DFT results

Crystal  Symmetry  Case  Method  Result  lab value
NbSe2  P63/mmc  +3% uniaxial strain along [1-100]  r²SCAN+D3(BJ)  V/N 22.0 Å3/atom  unstrained NbSe2 (P-6m2): volume 22.24 Å³/atom (diffraction)
Sc8BiSbTe6  Fmm2  -2% uniaxial strain along [010]  r2SCAN  V/N 26.0 Å3/atom  -
C6H12N2Te4  P-1, no. 2  -  HSE06+BSE  median optical transition energy 4.091 eV  -
Bi2Ba2O5  P2_1/c, no. 14  +1.5% uniaxial strain along [010], other dimensions held  LDA  reciprocal of the direction-averaged inverse hole effective mass 1.455 m_e  -
B2 FeCo  -  +0.8% uniaxial strain along [001]  PBEsol+DMFT  largest lasting magnetic moment of any d shell in the paramagnetic regime 2.294 μB; largest instantaneous d-electron local moment 2.605 μB  -
Ir3Si2  P-3m1  -1% biaxial strain in the (0001) plane  LDA (VWN)  theoretical E_gap 0.00 eV  -
Pb3Cl2Br4  P-3m1  -  r²SCAN+rVV10  theoretical minimum vertical band gap 3.040 eV  -
Pb2Co4MnTi  P4/nmm, no. 129  on the lattice of TiMnCo4Sn2  AM05  magnetic moment 0.87 μB per atom  -